Task: estimate the r2SCAN+D3(BJ)-ATM result for RbHS (Cmcm).
Answer: calculated smallest direct gap 3.630 eV

Q: What does SevenNet-l3i5+D3(BJ) (machine-learned potential) give for SiCl4 (I-42m)?
A: The volume is 29.4 Å³/atom.

Task: estimate the B1WC result for ordered Sr0.75Ca0.25Br2 (I4/mmm, tetragonal) (uniaxial strain ∥ [001]: +3%).
Answer: calculated band gap 4.96 eV

Task: estimate the PBEsol result for Y3RhGa3Si2 (P-62m, hexagonal).
Answer: calculated band gap 0.00 eV

Task: estimate the r2SCAN result for BaPt2Ni (R-3m, rhombohedral).
Answer: density of states within about 0.2 eV of the Fermi level 0.683 states/eV per atom, mean Fermi velocity 4.923 10⁵ m/s, Drude plasma energy (mean over directions) 5.178 eV, Drude plasma energy (in the basal plane) 6.249 eV, Drude plasma energy (along c) 1.529 eV and resistivity times mean free path, ρλ (mean over directions) 11.92 10⁻¹⁶ Ω m²

Q: What does r2SCAN give for Ca4La2AlInO2 (I4/mmm)?
A: The volume is 23.9 Å³/atom.

Task: estimate the LDA result for TaRu2Pt (I-4m2).
Answer: volume 14.3 Å³/atom

Q: What does r2SCAN+D4 give for Sr2SiF8 (C2/m, monoclinic)?
A: The static dielectric constant is 5.9.

Q: What does HSE12s give for Ti3Ru (Fm-3m, cubic) (remark: doubtful: the cells may be in different spin or electronic states, so their differences needn't come from the stated change)?
A: The volume is 15.3 Å³/atom.

Task: estimate the vdW-DF3-opt1 result for YFCl2 (P63/mmc, hexagonal) (remark: without LO-TO splitting).
Answer: highest zone-center phonon frequency 400 cm-1

Q: What does PET-MAD-S 1.6 (machine-learned potential) give for K3TlF4 (Pm-3m, cubic)?
A: The formation energy is -2.69 eV/atom.

Q: What does HSEsol give for Sr2Cr3As2O2 (I-4m2) (-3% biaxial strain in the (001) plane)?
A: The density of states within about 0.2 eV of the Fermi level is 0.249 states/eV per atom, the spin polarisation near the Fermi level is 30.98 %, the largest spin moment on one atom is 3.484 μB, the energy relative to the unstrained cell is 18.82 meV/atom and the mean in-plane stress, positive in tension is -5.850 GPa.
As measured, unstrained Sr2Cr3As2O2 (I4/mmm) has an ordered moment of 2.19 μB (for Cr, 4 K, neutron powder diffraction).